Simulation summary

With GGA-PBE, we obtain for PbGe3O8 in Cmmm a Voigt–Reuss–Hill shear modulus of 86.34 GPa and a polycrystalline Young's modulus (Hill) of 221.2 GPa.
With GFN1-xTB (tight binding), we obtain for GeSi3 in P-4m2 (-3% biaxial strain in the (100) plane) (remark: without LO-TO splitting) a top zone-centre optical mode of 476 cm⁻¹. Experiment gives Si0.75Ge0.25 (diamond-type random alloy, Fd-3m) a highest zone-centre phonon of 502 cm⁻¹ (film, 300 K, Raman scattering).
With RPBE, we obtain for AgCuN in P-6m2 a DOS within ~0.2 eV of EF of 0.401 states/eV per atom and a mean Fermi speed of 5.285 10⁵ m/s.
Calculations on zinc-blende AlSb with PBE+D3(BJ) yield a mean electronic dielectric constant ε∞ of 11.74. When it is measured, the electronic permittivity is 9.9.
With r²SCAN, we obtain for Cs3LaV2O8 in P2_1/m a total magnetic moment per atom of 0.00 μ_B/atom.
Calculations on Ca2Mg3Si in R-3m with GGA-PBE yield a DOS within ~0.2 eV of EF of 0.669 states/eV per atom.
Calculations on hexagonal WC (-3% (0001) biaxial strain, out-of-plane dimension fixed) with PBEsol+SOC yield a DOS within ~0.2 eV of EF of 0.138 states/eV per atom.
With HSE, we obtain for CuGaSSe in Cc a calculated min. direct gap of 1.671 eV. Measurements on CuGaSSe (I-42d) find a band gap of 2.08 eV (experimental value quoted from Samanta).
Calculations on tausonite (SrTiO3) with MACE-MPA-0+D3(BJ) (machine-learned potential) yield a volume per atom of 12.0 Å^3/atom. Measurements on it find a volume of 11.91 Å³/atom (diffraction).
With revPBE, we obtain for ordered Ga0.25Sc0.75N in P-43m (remark: without LO-TO splitting) a top zone-centre optical mode of 607 cm⁻¹.
Calculations on Pb3ZnTaP4 in P-43m (at 8 GPa) with r²SCAN yield a volume per atom of 24.6 Å^3/atom.
Calculations on HfMoCN in P3m1 with SCAN yield a DOS within ~0.2 eV of EF of 0.617 states/eV per atom and a mean Fermi speed of 3.526 10⁵ m/s.
Calculations on Bi3Sb2Te5 in R-3m (under 6 GPa) with GGA-PBEsol yield an a of 4.742 Å, a c of 42.73 Å, a calculated density of 9.031 g/cc, an avg. NN distance rNN of 3.080 Å, a smallest first-neighbour distance of antimony of 3.052 Å and a largest Sb–ligand distance in the first coordination shell of 3.070 Å.
With PET-OMAD-S (machine-learned potential), we obtain for WMoN2 in P3m1 (+3% shear strain between [1-100] and [11-20]) a strain energy of 4.438 meV/atom and a shear component of the stress tensor of 4.986 GPa.
Calculations on SrBPF10 in P-62m with GGA-PBE yield a volume per atom of 13.8 Å^3/atom.
With GGA-PBEsol, we obtain for Zn in P6/mmm (remark: doubtful) a mean Fermi speed of 12.61 10⁵ m/s.
With r²SCAN, we obtain for BaSnZr2O6 in Pmm2 (-0.5% biaxial strain in the (001) plane) a largest O–ligand distance in the first coordination shell of 2.370 Å.
Calculations on AgAu3C8 in Amm2 with SevenNet-l3i5 (machine-learned potential) (remark: doubtful: it includes the strain energy of another functional's geometry) yield a formation energy of 2.21 eV/atom.
With DFT-LDA, we obtain for ordered W0.75Mo0.25O3 in I4mm a lowest optical-branch frequency at the BZ center (negative for an imaginary mode) of -186.5 cm⁻¹.
With MACE-MPA-0 (machine-learned potential), we obtain for CsCl-type IrAl a formation energy of -0.96 eV/atom. When IrAl (Pm-3m) is measured, the formation enthalpy is -0.9613 eV/atom (powder, direct synthesis calorimetry).
With revPBE+D3(BJ), we obtain for a 2D slab of Ge a DOS within ~0.2 eV of EF of 0.140 states/eV per atom.
With GGA-PBEsol, we obtain for a 2D slab of Sc2SeTe2 (-1.2% in-plane uniaxial strain perpendicular to the shortest lattice vector) (remark: doubtful) an ionisation energy of 5.25 eV.
With GFN1-xTB (tight binding), we obtain for BN in P-6m2 (-1% equibiaxial strain in (0001)) a lowest optical-branch frequency at the BZ center (negative for an imaginary mode) of 10.66 cm⁻¹.
With DFT-LDA, we obtain for SnO in Cmc2_1 (under 4 GPa) (remark: doubtful) a directionally averaged hole effective mass (harmonic mean) of 0.822 m_0.
Calculations on HfMoN2 in P-6m2 (-2% equibiaxial strain in (0001)) with r²SCAN yield a DOS within ~0.2 eV of EF of 0.407 states/eV per atom, a strain energy of 12.97 meV/atom and an average in-plane stress (tensile positive) of -10.03 GPa.
Calculations on AlBN2 in Pmm2 with vdW-DF yield a formation energy of -1.09 eV/atom.
Calculations on YPbPS in P4/mmm (+2.4% (001) biaxial strain, out-of-plane dimension fixed) with GGA-PBE yield a DOS within ~0.2 eV of EF of 0.072 states/eV per atom, a strain energy of 15.34 meV/atom and an average in-plane stress (tensile positive) of 4.003 GPa.
Calculations on 1T-NiTe2 in P-3m1 (-2% uniaxial strain along [0001]) with PBE+D3(BJ) (remark: without LO-TO splitting) yield a top zone-centre optical mode of 223 cm⁻¹.
Calculations on rutile VO2 in P42/mnm (-0.5% uniaxial strain along [001]) with GGA-PBEsol yield an a of 4.546 Å, a c of 2.793 Å, a calculated density of 4.773 g/cc, an avg. NN distance rNN of 1.904 Å, a smallest first-neighbour distance of oxygen of 1.904 Å and a largest O–ligand distance in the first coordination shell of 1.919 Å. In experiments on unstrained VO2 (C4 (rutile type), P42/mnm), the density is 4.65 g/cm³. In experiments on unstrained VO2 (rutile, P42/mnm), a = 4.55, c = 2.86 Å (high-temperature phase, above 68 C).
With GGA-PBE, we obtain for Ag6AlAs in Pmm2 a formation energy of 0.01 eV/atom.
With AM05, we obtain for AuCu3 in P-6m2 a DOS within ~0.2 eV of EF of 0.316 states/eV per atom and a mean Fermi speed of 10.29 10⁵ m/s.
With DFT-LDA, we obtain for InScZnO4 in R3m an a of 3.371 Å, a c of 26.10 Å, a calculated density of 5.608 g/cc, an avg. NN distance rNN of 2.009 Å, a smallest first-neighbour distance of zinc of 1.947 Å and a largest Zn–ligand distance in the first coordination shell of 2.013 Å.